ordered Ga0.2Al0.8P (space group Cmc21)
functional: r2SCAN meta-GGA
volume: 20.5 A^3/atom

Ni2SnO4 (space group Fd-3m)
functional: a learned potential, on slabs that it relaxed and DFT didn't
mean surface energy γ of the equilibrium morphology (slabs relaxed by ML force field, not by DFT): 1.69 J/m2
relative area of the predominant {hkl} family on the equilibrium crystal shape (ECS), from MLIP-optimized slabs without DFT reoptimization: 49 %
Wulff shape flatness (MLIP-relaxed slabs, no DFT relaxation): 1
equilibrium crystal shape (ECS) elongation from MLFF-relaxed slabs without DFT relaxation: 1
Wulff shape sphericity (MLIP-relaxed slabs, no DFT relaxation): 0.95

Ti4N5(100) (space group I4/m)
functional: DFT (PBEsol)
surface energy γ: 1.54 J/m2

TiTa2W5Hg (space group P4/nmm)
functional: r2SCAN meta-GGA
weighted surface energy γ̄ (Wulff shape): 1.32 J/m2
fraction of the Wulff shape covered by the predominant {hkl} family: 69 %
flatness of the equilibrium crystal shape: 4.31
elongation of the Wulff shape: 1
sphericity Ψ of the equilibrium particle shape: 0.64
formation energy at a particle size of 5 nm: 0.176 eV/atom

GdCuHg7Zn7Se8S8(11-2) (space group Cm)
functional: r2SCAN+rVV10
surface energy γ: 0.50 J/m2

NiPbBi2(001) (space group Pnma), spin-paired calculation
functional: DFT (PBEsol)
work function Φ: 3.87 eV

ZrTe (zirconium monotelluride) (space group R-3m)
functional: r2SCAN meta-GGA
ΔE_f: -1.00 eV/atom

LaNbO4 (lanthanum orthoniobate) (space group I41/a)
functional: r2SCAN+rVV10
net magnetic moment μ: 0.00 μB/atom

ScTaIr2SnTe (space group P-4m2)
functional: r2SCAN meta-GGA
volume: 20.4 A^3/atom

Bi8In3RuTa4O27F (space group P1)
functional: HSE06 hybrid DFT
calculated smallest valence-to-conduction band separation at the same k-point: 1.57 eV
density: 8.68 g/cm^3

NaHg2AlTe4 (space group I-42m)
functional: r2SCAN+rVV10
calculated band gap: 0.70 eV

ScGa15O24 (space group R3)
functional: HSE06 hybrid DFT
calculated band gap: 4.76 eV

K2TiN2 (space group Ibam)
functional: G0W0@r2SCAN
calculated minimum direct band gap (G0W0+SOC): 3.35 eV
lowest direct bandgap relative to the fundamental bandgap (one-shot GW with spin-orbit interaction): 0.00 eV

CdZn2Se3 (space group Cc)
functional: r2SCAN+rVV10
density: 5.47 g/cm^3
energy above the convex hull of competing phases: 6 meV per atom
cohesion energy: 2.91 eV/atom

Ba2YReO6 (space group Fm-3m), (100) surface
functional: RPBE
ΔE_H (RPBE): -0.29 eV

MgInAsTe (space group Pmn21)
functional: r2SCANh
calculated smallest valence-to-conduction band separation at the same k-point: 1.65 eV
calculated band gap with SOC: 1.50 eV
density: 4.62 g/cm^3
energy above the convex hull of competing phases: 49 meV per atom

LiMnS2(100) (space group C2/m)
functional: r2SCAN meta-GGA
surface energy γ: 0.49 J/m2

CuAl2BO6 (space group Pnma)
functional: r2SCAN+U
ΔE_f: -2.46 eV/atom

Pb5ZrTi4O15 (space group Cmm2)
functional: r2SCAN meta-GGA
volume: 13.4 A^3/atom

Cs16W7O29 (space group P1)
functional: HSE06 hybrid DFT
calculated band gap: 3.46 eV

LiGdAg3Ir3(SO4)8 (space group C2)
functional: r2SCAN meta-GGA
volume: 12.7 A^3/atom

hexagonal titanium diboride
functional: r2SCAN meta-GGA
elastic shear modulus: 268 GPa
Young's modulus E: 599 GPa
lab value: shear modulus = 262.6 GPa (single crystal, 300 K, rectangular parallelepiped resonance), Young's modulus = 548 GPa (polycrystal, 98.9% dense, micro-indentation at 3 N)

NaSrCaSiO4F (space group P21/c)
functional: r2SCAN meta-GGA
ΔE_f: -3.23 eV/atom

Ge17Se2 (space group P-4m2)
functional: r2SCAN+rVV10
volume: 23.3 A^3/atom